{"compound": "K4SeSO6", "space_group": "#156", "method": "BLYP", "computed direct gap Eg,dir [eV]": 4.594}
{"compound": "ZrTiPt2Si2", "space_group": "#115", "method": "PBEsol", "lowest ω_opt(Γ) (< 0 if imaginary) [cm^-1]": 104.7}
{"compound": "LiLa2AuO2Se2", "space_group": "#115", "system": "+2.4% (001) biaxial strain", "method": "r2SCAN+D3(BJ)-ATM", "lowest ω_opt(Γ) (< 0 if imaginary) [cm^-1]": 18.96, "average high-frequency dielectric constant": 6.911, "static refractive index n(0) averaged over directions": 2.629}
{"compound": "A15 Ta3Au", "space_group": "#223", "system": "-1% (001) biaxial strain", "method": "MACE-MPA-0 (machine-learned potential)", "remark": "without LO-TO splitting", "highest-frequency Γ mode without LO–TO splitting [cm^-1]": 93}
{"compound": "rock-salt GeSe", "space_group": "Fm-3m", "method": "LDA", "highest phonon frequency at q = 0 for the cell used in the calculation [cm^-1]": 113.9}
{"compound": "ZrSn2Se6", "space_group": "#148", "method": "rVV10", "atomic volume [Å³ per atom]": 27}
{"compound": "MgPt2In", "space_group": "#123", "system": "at the lattice parameters of MgNi2In", "method": "PBEsol", "basal-plane ρλ [10⁻¹⁶ Ω m²]": 8.133, "ρ0λ along c [10⁻¹⁶ Ω m²]": 8.228}
{"compound": "LiHgBiF6", "space_group": "#143", "method": "PBEsol", "remark": "doubtful: two programs disagree under PBEsol", "static k value": 29}
{"compound": "Rh3Ag2Sb", "space_group": "#164", "method": "r²SCAN", "lattice constant a [Å]": 4.469, "c-axis length [Å]": 5.479, "mass per unit volume [g/cm3]": 11.32, "mean distance to the closest neighbouring atom [Å]": 2.694, "shortest Ag nearest-neighbour distance [Å]": 2.692, "maximum distance from Ag to its first-shell neighbors [Å]": 3.246}
{"compound": "B3N2P", "space_group": "#119", "system": "+1.5% [100] uniaxial strain", "method": "PBEsol", "lowest ω_opt(Γ) (< 0 if imaginary) [cm^-1]": 346.3, "lattice thermal conductivity (κxx + κyy + κzz)/3 at 300 K [W/m·K]": 172.0, "κ_lat ⊥ c at 300 K [W/m·K]": 196.6, "Tr(κL)/3 at 300 K with zero isotopic mass variance [W/m·K]": 188.2}
{"compound": "AuCNS", "space_group": "#58", "method": "PBEsol", "atomic volume [Å³ per atom]": 19}
{"compound": "rock-salt ZrN", "space_group": "Fm-3m", "experiment": "volume = 11.99 Å³/atom (diffraction)", "method": "PBEsol", "atomic volume [Å³ per atom]": 12}
{"compound": "CsCl-type RhIn", "system": "+1.6% biaxial (110) strain at constant perpendicular cell length", "method": "OFR2", "density of electronic states g(E) within roughly 0.2 eV on either side of the Fermi level [states/eV per atom]": 0.622, "⟨vF⟩ [10⁵ m/s]": 3.942, "strain energy [meV per atom]": 8.962, "average in-plane stress (tensile positive) [GPa]": 5.574}
{"compound": "YHCl2", "space_group": "#194", "method": "LDA", "atomic volume [Å³ per atom]": 18}
{"compound": "kesterite-type Cu2ZnGeTe4", "system": "+1% (110) biaxial strain", "method": "HSE06", "atomic volume [Å³ per atom]": 28}
{"compound": "SrSnN2", "space_group": "#122", "method": "mBEEF", "atomic volume [Å³ per atom]": 17}